HSE06 hybrid DFT gives triclinic Mg₄ZrN₄ (P1̄, triclinic) a computed E_g^dir of 2.54 eV.
r2SCAN meta-GGA gives interstitial H in orthorhombic MnGeN₂ a single-atom hydrogen binding energy in the host of -1.23 eV, a change in cell volume induced by one extra hydrogen atom of 0.7 Å3 and a net spin moment change of the simulation cell after inserting one hydrogen atom of 1 μ_B.
r²SCAN+rVV10 predicts that CsHg(NO3)Br2 (P63/mmc) has an electron effective mass for density of states calculations of 1.14 mₑ, a hole density-of-states effective mass of 30.04 mₑ, a minimum energy separation to the next conduction band for states near the CBM of 0.17 eV, a lightest principal electron mass of 0.76 mₑ, an electron effective mass in the heaviest direction of 1.56 mₑ and an energy separation between the CBM and the opposite-spin conduction band edge of 0.00 eV.
r2SCAN meta-GGA gives the (101̄) face of triclinic AlSb₂Te₂Cl₄ (P1̄, triclinic) (slab: large) a DFT-r2SCAN CO adsorption energy of -0.19 eV.
r2SCAN meta-GGA gives La2Ir3Pb5 (Ibam) (remark: the magnetic order is undecided) a net spin moment of 0.00 μB per atom.
r²SCAN+rVV10 predicts that the (0001) face of rhombohedral GeSb₂Te₄ (R3m, rhombohedral) has a surface formation energy of 0.17 J m⁻².
DD-RSH-CAM with spin-orbit coupling predicts that chalcopyrite ZnSnAs₂ (I4̄2d, tetragonal) has a computed bandgap energy of 0.76 eV. As measured, ZnSnAs2 (I-42d) has a band gap of 0.7 eV (polycrystal, thermal gap from Arrhenius slope of high-temperature conductivity).
r2SCAN meta-GGA predicts that the (130) surface of Ti3GaN (Cmcm) (remark: on (130), next to Ti) has a ΔE‡_diss(H₂O*, r²SCAN) of 0.35 eV, an adsorption energy ΔE_ads of H₂O dissociated into neighboring fragments, calculated with r2SCAN of -2.56 eV and a r2SCAN transition-state energy for H₂O dissociation of -0.595 eV.
r2SCAN meta-GGA gives the (012) face of monoclinic Mo₃MnB₄ (Pm, monoclinic) a surface formation energy of 2.67 J m⁻².
r²SCAN, against HSE06's band edges predicts that Co at the Sn position in rhombohedral ZnIn₂SnO₆ (R3, rhombohedral) has a donor level below the CBM of 1.71 eV, an acceptor transition level relative to the valence band maximum of 2.27 eV and a depth ΔE of the deepest defect level from the closer of E_c and E_v of 1.26 eV.
r2SCAN meta-GGA predicts that orthorhombic MgOsO₄ (Cmmm, orthorhombic) has a formation energy from the elements of -1.73 eV/atom.
r2SCAN meta-GGA gives a neutral vacancy on the O sublattice in monoclinic Ti₄CO₅ (C2/m, monoclinic) a total magnetic moment change ΔM upon vacancy formation of 1.51 μ_B.